Benchmark for D022 NbPd3

Lattice constant c: expt.: 7.913 Å (D022) | calculated: PBEsol 7.962 Å; r2SCAN 8.027 Å; PBE 8.068 Å
Volume: expt.: 14.90 Å³/atom (diffraction); 15.01 Å³/atom (diffraction) | calculated: WC 15.07 Å³/atom; LDA 14.62 Å³/atom; r2SCAN+SOC 15.27 Å³/atom; HSE06 15.12 Å³/atom; PBEsol 14.96 Å³/atom; PBE+rVV10L 15.39 Å³/atom; PBE 15.58 Å³/atom; PET-OMAD-S (machine-learned potential) 14.97 Å³/atom; AM05 14.89 Å³/atom; PET-OMat-S (machine-learned potential) 15.66 Å³/atom; r2SCAN+rVV10 15.1 Å³/atom; r2SCAN 15.27 Å³/atom; SOGGA 14.8 Å³/atom; vdW-DF3-opt1 15.17 Å³/atom
Lattice constant a: expt.: 3.895 Å (diffraction); 3.87 Å (diffraction) | calculated: PBE 3.93 Å; r2SCAN 3.901 Å; PBEsol 3.877 Å